DFT results

rhombohedral ordered Ga0.5Al0.5N in R3m, +2.25% shear strain between [11-20] and [1-100]
functional: GLLB-SC
calculated band gap: 4.26 eV

GdGa3B3 in R3m
functional: GGA-PBEsol
remark: doubtful
density of states within about 0.2 eV of the Fermi level: 0.627 states/eV per atom
spin polarisation near the Fermi level: -68.89 %

LiInSeTe in P3m1
functional: GGA-PBE
bulk modulus: 34 GPa

tetragonal ordered Sn0.5Si0.5S2 in I-4
functional: PET-OMAD-S (machine-learned potential)
volume: 24.8 Å³ per atom

tetragonal Ni4Nb4Ge7 in I4/mmm
functional: GGA-PBE
lattice constant a: 13.05 Å
lattice constant c: 5.153 Å

rhombohedral BP (boron phosphide) in R-3m
functional: GGA-PBE
calculated band gap: 0.78 eV
measured: BP (F-43m): band gap 2.0 eV (298 K)

TiSn3S4Te4 in R3m
functional: PET-OMat-S (machine-learned potential)
lowest optical phonon at the zone centre (negative if imaginary): 39.45 cm⁻¹

P2Se5 in Fdd2, -1.2% biaxial strain in the (100) plane
functional: GGA-PBEsol
electron effective mass: 0.54 electron masses

trigonal AlPAs2 in P-3m1, on the lattice of AlBAs2
functional: r²SCAN
density of states within about 0.2 eV of the Fermi level: 0.373 states/eV per atom

Al2AsSb in P3m1
functional: SevenNet-0 (machine-learned potential)
formation energy: -0.32 eV per atom

orthorhombic LiTaO3 (lithium tantalate) in Cmcm, -1% biaxial strain in the (100) plane
functional: PET-OMAD-S (machine-learned potential)
volume: 13.7 Å³ per atom
measured: unstrained LiTaO3 (R3c): volume 10.56 Å³/atom (diffraction)

tetragonal La4Co3O10
functional: GGA-PBEsol
remark: doubtful
density of states within about 0.4 eV of the Fermi level: 0.470 states/eV per atom
spin polarisation near the Fermi level: -63.32 %
largest spin moment on one atom: 1.441 μB

CsCl-type ZrRu, at 20 GPa
functional: GGA-PBEsol
calculated band gap: 0.00 eV

monoclinic Sc2InGaO6 in Cm, +1.2% biaxial strain in the (001) plane
functional: GGA-PBEsol
electron effective mass: 0.44 electron masses

trigonal ordered Sn0.25Si0.25Ge0.5 in P3m1, +2.4% uniaxial strain along [11-20], other dimensions held
functional: PET-MAD-S 1.6+D3(BJ) (machine-learned potential)
remark: without LO-TO splitting
highest zone-center phonon: 380 cm⁻¹

Ba2TiNbO6 in P4/mmm, -2% biaxial strain in the (001) plane
functional: optB88-vdW
volume: 13.2 Å³ per atom

tetragonal Mn2Co3Pd3 in P-4m2, on the lattice of Mn2Co3Ni3
functional: GGA-PBE
mean distance to the nearest neighbour: 2.444 Å
mean distance from the Pd site to its 12 nearest neighbours: 2.519 Å

monoclinic MgInSe2I in P2/m
functional: GGA-PBEsol
calculated band gap: 0.52 eV

chalcopyrite copper gallium telluride in I-42d, +0.75% uniaxial strain along [001]
functional: GGA-PBE
energy relative to the unstrained cell: 0.206 meV/atom
uniaxial stress, positive in tension: 0.331 GPa

tetragonal Co3Pt2Ni3 in P-4m2, +2% biaxial strain in the (001) plane
functional: GGA-PBEsol
volume: 11.9 Å³ per atom

tetragonal ordered Zn0.5Cd0.5Te in P-4m2, +2.4% biaxial strain in the (001) plane
functional: PBEsol+D3(BJ)+U
lowest optical phonon at the zone centre (negative if imaginary): 38.42 cm⁻¹

trigonal GaVC2 in P3m1
functional: PET-OMAD-S (machine-learned potential)
volume: 11.9 Å³ per atom

rhombohedral Zn2BiCo3O8 in R-3m
functional: PBE+U
formation energy: -1.46 eV per atom

hexagonal Zr5Sn3Se in P6_3/mcm, +1.6% biaxial strain in the (0001) plane
functional: GGA-PBEsol
density of states within about 0.4 eV of the Fermi level: 0.481 states/eV per atom
energy relative to the unstrained cell: 9.016 meV/atom
mean in-plane stress, positive in tension: 4.213 GPa